Computed values

Task: estimate the r2SCAN result for a TiVMoCo(110) slab (#216) (8.4 Å film).
Answer: E$_{surf}$ 2.74 J m⁻²

Q: What does r2SCAN give for a neutral native W interstitial in W$_4$C$_3$ (#166) (28-atom cell, C-rich) (remark: doubtful)?
A: The energy of formation is 10.35 eV.

Task: estimate the HSE03 result for ScGeBiTe$_4$ (#160).
Answer: calculated direct band gap 1.105 eV

Task: estimate the PBEsol+D3 result for a disilver sulfide(001) slab (#19) (7.1 Å film) (remark: doubtful: it includes the strain energy of another functional's geometry).
Answer: E$_{surf}$ 0.83 J m⁻²

Q: What does optPBE-vdW give for Mn2Al2SiGe (Imma)?
A: The DOS within ~0.4 eV of E$_F$ is 0.522 states/eV per atom, the spin polarization ratio near the Fermi energy is -43.47 % and the largest local magnetic moment (spin contribution) is 1.609 μ_B.

Task: estimate the optB88-vdW result for ZrTi2Nb2N5 (I4mm).
Answer: DOS within ~0.2 eV of E$_F$ 0.414 states/eV per atom

Experiment gives SrAl2O4 (P21) an optical gap of 6.5 eV (onset of fundamental absorption in VUV spectra).
Task: estimate the mBEEF result for strontium monoaluminate (#40).
Answer: calculated largest gap near E$_F$ 4.880 eV and calculated HOMO-LUMO energy gap ΔE$_{HL}$ 4.880 eV

Q: What does PBEsol give for a Ru$_3$Pt$_2$Ni(11$\bar{2}$0) slab (#156) (8.1 Å film)?
A: The DOS within ~0.2 eV of E$_F$ is 1.513 states/eV per atom.

Q: What does PBEsol give for a neutral Cd vacancy (site 2 of 4) in Cd$_4$Hg$_3$S$_6$Se (#160) (42-atom cell, from the pure elements)?
A: The energy of formation is 3.84 eV.

Task: estimate the HISS result for the (110) surface of Fe2HfF8 (I-42m) (10.4 Å film).
Answer: largest local magnetic moment (spin contribution) 3.621 μ_B

Q: What does PBEsol give for a (001) film of Sc3Se (about 8 Å thick, with Er for the outermost Sc)?
A: The magnetization M is 0.57 Bohr magnetons per atom.

Task: estimate the r2SCAN result for Co substituting for Pd (next to 2 Au and 10 Pd) in Pd7Au (Fm-3m) (14.3% Co) (remark: doubtful).
Answer: a-axis length 7.822 Å and volumetric strain based on volume per atom -1.963 %

Task: estimate the r2SCAN result for Sr$_2$CaGa$_2$P$_4$ (#1).
Answer: reciprocal of the direction-averaged inverse hole effective mass 0.348 m0 and mixing enthalpy with respect to C2/c Sr$_3$Ga$_2$P$_4$ and C2/c Ca$_3$Ga$_2$P$_4$ 1.23 meV per atom

Q: What does PBEsol give for Ba$_2$ZnNAs (#11)?
A: The volume is 25.2 Å^3/atom.

Q: What does HSEsol give for the (110) surface of MnAuAg (I4mm) (4.7 Å film)?
A: The DOS within ~0.2 eV of E$_F$ is 0.358 states/eV per atom, the spin polarization ratio near the Fermi energy is -8.31 % and the largest local magnetic moment (spin contribution) is 4.584 μ_B.

Q: What does r2SCAN give for Pb$_4$STe$_2$Se (#12)?
A: The mixing enthalpy with respect to R$\bar{3}$m Pb$_4$SSe$_3$ and R$\bar{3}$m Pb$_4$STe$_3$ is 3.970 meV per atom.

Task: estimate the optB88-vdW result for the (010) surface of AgZnInSe3 (Cm) (6.2 Å film).
Answer: calculated direct band gap 1.147 eV

In the lab, PbI2 (R-3m) shows a band gap of 2.8 eV (film, 2 layers, scanning tunnelling spectroscopy).
Q: What does MGGAC give for a sheet of PbI2 (P3m1) (2 layers)?
A: The calculated E$_g$ is 3.31 eV.

Q: What does HSE12 give for the (100) surface of SrO3 (Aea2) (8.8 Å film)?
A: The electron affinity χ is 0.72 eV.

Q: What does HSE06 give for an IrRh$_2$CoAl$_4$(10$\bar{1}$0) slab (#166) (3.6 Å film) (remark: doubtful: it includes the strain energy of another functional's geometry)?
A: The E$_{surf}$ is 2.21 J m⁻².

Q: What does PBEsol give for Cd substituting for Ag (site 1 of 2) in Ag$_2$SiS$_3$ (#9) (1 in 12)?
A: The a-axis length is 6.559 Å, the b lattice parameter is 11.92 Å, the c lattice constant is 6.639 Å, the average distance from the impurity site to the 4 nearest atoms is 2.535 Å and the volumetric strain based on volume per atom is 1.254 %.

Task: estimate the r2SCAN result for Si substituting for Co in tricobalt nitride (#182) (1 in 18).
Answer: a-axis length 4.574 Å, c lattice constant 4.256 Å, average distance from the impurity site to the 2 nearest atoms 1.784 Å and volumetric strain based on volume per atom 1.171 %

Task: estimate the r2SCAN result for a lanthanum lutetium oxide(11$\bar{2}$0) slab (#194) (3.8 Å film).
Answer: E$_{surf}$ 1.09 J m⁻²

Q: What does r2SCAN give for a neutral Te vacancy (site 4 of 4) in In$_5$GaTe$_4$Se$_2$ (#156) (36-atom cell)?
A: The DOS within ~0.4 eV of E$_F$ is 0.337 states/eV per atom.